DFT results

cubic sodium sulfide; MS2; formation energy -1.19 eV atom⁻¹ [expt.: formation enthalpy = -372 kJ/mol (cubic, 298 K)]
tetragonal perovskite barium titanate; SCAN; unit-cell parameter a 3.966 Å; lattice constant c 4.118 Å [expt.: a = 4.01 Å]
D022 titanium trialuminide; PBEsol; formation energy -0.40 eV atom⁻¹ [expt.: formation enthalpy = -148 kJ/mol (at 298 K, by direct reaction calorimetry)]
EuCd2P2 in P-3m1; PBEsol; Eu spin magnetic moment ms 6.71 μ_B
alpha-tin monosulfide; AM05; unit-cell parameter a 11.121 Å; cell length b 3.977 Å; lattice constant c 4.305 Å [expt.: a = 11.19, b = 3.98, c = 4.33 Å (295 K, synchrotron powder XRD, on the paper's own axes)]
C14 GdRu2; r2SCAN0; average volume per atom 18.0 Å3/atom
altaite (lead telluride); r2SCAN+rVV10; atomization energy per atom 3.29 eV atom⁻¹ [expt.: cohesive energy = 465 kJ/mol (heats of formation)]
C49 zirconium disilicide; MS2; isotropic shear modulus 100 GPa; tensile modulus (isotropic) 239 GPa; ν (polycrystalline) 0.194; c11 243 GPa; c12 77.4 GPa; c13 90.2 GPa [expt.: Young's modulus = 234.8 GPa (ceramic, 293 K, hot pressed, grain size 20-30 um), Poisson's ratio = 0.22]